Calculated properties

Na3WO3F3 in R3 by HSE06 -> volume 13.5 Å³/atom
PbSn2ZnTe4 in C2/m by PBEsol -> volume 29.4 Å³/atom
Ag5Cu3 in P4/mmm, -0.75% uniaxial strain along [110] by EAM (force field) -> volume 15.0 Å³/atom
MgTe in R3m, at a pressure of 1.5 GPa by PET-OMat-S (machine-learned potential) -> volume 33.2 Å³/atom; vs expt.: MgTe (P63mc) at ambient pressure: volume 32.42 Å³/atom (diffraction)
YBiO4 in C2/c by PBEsol -> volume 13.0 Å³/atom
Ti3V2WRh3Ga3 in Imm2 by HISS -> volume 14.4 Å³/atom
LiZnP in F-43m, biaxially strained by -3% in the (111) plane by SevenNet-l3i5 (machine-learned potential) -> volume 15.2 Å³/atom; vs expt.: unstrained LiZnP (F-43m): volume 16.08 Å³/atom (diffraction)
CsRhS2 in Immm by PBEsol -> volume 27.6 Å³/atom